Calculated properties

rev-vdW-DF2 gives silver-site copper in Pd₂AgSe₄ (I4₁/amd) (1 in 4) an electronic DOS in a window of about ±0.4 eV centered on the Fermi energy of 0.477 states/eV per atom.
Experimentally, undoped GaSe (P-6m2) has a band gap of 2.0 eV (300 K). LC-ωPBE gives Pt substituting for Se (site 2 of 2) in GaSe (P-6m2) (1 in 16) a calculated largest energy gap near the Fermi level of 5.391 eV and a calculated HOMO-LUMO energy gap ΔEHL of 5.391 eV.
DFT-HSE06 gives a neutral palladium antisite on the rhodium site in Rh₂Pd₇ (P-31m) (27-atom cell, Pd-rich) (remark: doubtful: it includes the strain energy of another functional's geometry) a formation energy E_f of 0.0 eV.
MS-PBEl predicts that the (010) surface of Fe2Pt3 (Fdd2) (12.9 Å film) (remark: doubtful: the cells may differ in a second way, such as a distortion that only some of them made, so their differences needn't come from the stated change) has a WF of 4.5 eV.
DFT-PBEsol predicts that YSc₃Si₆Ge₆ (Cm) has an isotropic aggregate VP of 6.002 km s⁻¹, a polycrystalline transverse sound velocity of 3.569 km s⁻¹ and a Debye temperature from elastic wave velocities of 452.2 K.
SevenNet-0 (machine-learned potential) predicts that CsCa2O6I (R3) has a Hill-averaged shear modulus GH of 28.72 GPa, a Young's modulus (Voigt–Reuss–Hill average) of 75.37 GPa, a c11 of 113.9 GPa, a c12 of 51.13 GPa, a c13 of 41.08 GPa and a c33 of 108.6 GPa.
rMS-RPBEl predicts that a (110) slab of ScTiIrNi (F-43m) (8.8 Å film) has a calculated E_gap of 0.0 eV.
DFT (LDA) predicts that a (10-10) slab of Pt₃GeBi₅ (about 11 Å thick (on the ordered crystal's own axes)) has an electronic DOS in a window of about ±0.2 eV centered on the Fermi energy of 0.586 states/eV per atom.